crystal, space group, system, theory, remark, result, lab value
In3AlGaN5, Cm, -, GGA-PBEsol, -, ρ 6.295 g/cm3; nearest-neighbor distance averaged over all atoms 1.991 Å; unit cell dimension a 17.49 Å; lattice parameter b 3.350 Å; cell parameter along the c axis 4.785 Å; lattice angle β of the conventional cell 105.8 deg, -
B2NP, P3m1, -, SevenNet-l3i5 (machine-learned potential), doubtful: it relaxed to a cell whose proportions differ from the given one's by over 8%, formation energy -0.30 eV/atom, -
LiGa, Fd-3m, -, r²SCAN, -, formation energy -0.38 eV/atom, "formation enthalpy -69 kJ/mol, or -0.36 eV per atom (by direct reaction calorimetry)"
ZrTiSiGe, Pm, "+1.6% strain along [010], no Poisson relaxation", GGA-PBEsol, -, nearest-neighbor distance averaged over all atoms 2.577 Å; shortest Ti–X distance (X in the first shell) 2.581 Å; longest Ti–X distance (X = first-shell neighbor) 2.902 Å, -